First-principles data

At the GGA-PBEsol level, a (101̄1) slab of Cr₈Ru₅ intermetallic (around 8 Å in thickness) shows a unit-cell parameter a of 4.605 Å, a cell parameter along the b axis of 17.54 Å, an avg. NN distance rNN of 2.319 Å and a separation of the outermost nuclei along the surface normal of 6.954 Å. According to BEEF-vdW, Cs₂HgClBr₃ [#71] (remark: doubtful: it includes the strain energy of another functional's geometry) has an enthalpy of formation of -1.44 eV/atom. According to GGA-PBEsol, a Sc_Zr center in CaY₂ZrP₄ (calcium yttrium zirconium phosphide) [#10] (1 in every 4 substituted) has an energy of substitution of 0.30 eV. At the GGA-PBEsol level, La₄Ti₂Zn₂Bi₃AsO₄ [#42] shows a volume of 20.9 A^3/atom. According to GGA-PBEsol, Fe3Al [P63/mmc] has an enthalpy of formation of -0.17 eV/atom. In experiments on Fe3Al (Fm-3m), the formation enthalpy is -78 kJ/mol (assessed experimental data). According to HSE12, Zr₈Bi intermetallic [#139] has a N(E) within ~0.4 eV of EF of 0.774 states/eV per atom. According to BEEF-vdW, Ta₂IrAl₃ intermetallic [#194] has an enthalpy of formation of -0.58 eV/atom. According to HSEsol, the (010) surface of MgIn₂ intermetallic [#8] (film thickness 6.7 Å) has a workfunction of 3.95 eV.